Simulation summary

ScMoSnN (P63mc) by r2SCAN meta-GGA → resistivity at 300 K 37 μΩ cm
Au4SnSiS6 (Cm) by GW (G0W0@r2SCAN) → computed band gap 2.2 eV
FeNi₂Te₄ (C2/m, monoclinic) by PBEsol+SOC → density of states within about 0.2 eV of the Fermi level 0.826 states/eV per atom
La3SnP4 (Pm-3m) by r2SCAN meta-GGA (remark: doubtful: the cell and its end members may not have kept one structure) → energy of mixing from SnP and LaP in the Fm-3m structure 106.6 meV/atom
AgAlCl₄ (I4̄, tetragonal) by DFT (PBEsol) (remark: doubtful: two programs disagree under PBEsol) → hole mass (harmonic mean over directions) 3.491 m_e
Zr2GaN (R-3m) by DFT (PBEsol) → resistivity times mean free path, ρλ (mean over directions) 16.78 10⁻¹⁶ Ω m², resistivity times mean free path, ρλ (in the basal plane) 17.28 10⁻¹⁶ Ω m², resistivity times mean free path, ρλ (along c) 15.87 10⁻¹⁶ Ω m², Poisson's ratio (Hill average) 0.270, longitudinal speed of sound in a polycrystal 6.144 km/s, transverse speed of sound in a polycrystal 3.450 km/s
wurtzite-kesterite Ag₂ZnSnS₄, +0.75% biaxial strain in the (001) plane by N12 → energy relative to the unstrained cell 0.538 meV/atom, mean in-plane stress, positive in tension 0.667 GPa
SbNbO₄ (Cmc2₁, orthorhombic) by SG4 → volume 14 Å³ per atom [lab value: SbNbO4 (Pna21): volume 13.47 Å³/atom (diffraction)]
TiCu₂ (P6/mmm, hexagonal), on the lattice of TiAg2 by DFT (PBEsol) → density of states within about 0.2 eV of the Fermi level 0.969 states/eV per atom, mean Fermi velocity 3.312 10⁵ m/s
ScRhPt₂ (P4/mmm, tetragonal), -1% uniaxial strain along [100] by r2SCAN meta-GGA (remark: without LO-TO splitting) → top optical phonon 240 cm⁻¹
ScGa3Al4N8 (P3m1) by DFT (PBEsol) (remark: without LO-TO splitting) → top optical phonon 812 cm⁻¹
Mg₂Cd₃SSe₄ (Imm2, orthorhombic) by DSH → computed smallest direct gap 3.001 eV
V₂PdCuS₄ (P3̄m1, trigonal) by TM → density of states within about 0.2 eV of the Fermi level 0.408 states/eV per atom
NaLiAgP (F4̄3m, cubic) by r2SCAN meta-GGA → energy of formation -0.4 eV per atom
MgCdSe2 (P-4m2) by r2SCAN meta-GGA → volume 28 Å³ per atom
Ta₂CoAl₃ (R3̄m, rhombohedral), -0.5% uniaxial strain along [11-20] by SevenNet-l3i5 (machine-learned potential) → volume 15 Å³ per atom